DFT results

compound, symmetry, method, average volume per atom [Å3/atom], experimental value
NiPd, C2/m, DFT (PBEsol), 12.6, -
Sc3Ga2N5, I4/mmm, PET-OMat-S (machine-learned potential), 11.0, -
hexagonal tungsten trioxide, P6/mmm, r2SCAN meta-GGA, 14.9, volume = 14.99 Å³/atom (diffraction)
VGeO4, Cmmm, DFT (PBE), 10.0, -
CdTi₂, I4/mmm, PET-OMat-S (machine-learned potential), 18.5, volume = 18.36 Å³/atom (diffraction)
GeSiN₂O, Cm, SevenNet-0 (machine-learned potential), 13.1, -
lead fluoride, P4₁2₁2, DFT (PBEsol), 17.8, PbF2 (Fm-3m): volume = 17.38 Å³/atom (diffraction)
PbSnSrBaO₆, F4̄3m, DFT (PBEsol), 14.5, -
SnGeSeS, Pm, optB88-vdW, 26.2, -
Mo₃CP₂, R32, DFT (PBEsol), 12.8, -
body-centered cubic radium, -, r2SCAN+SOC, 72.3, volume = 68.22 Å³/atom (diffraction)
TaAsO₅, P4/nmm, DFT (PBE), 13.3, -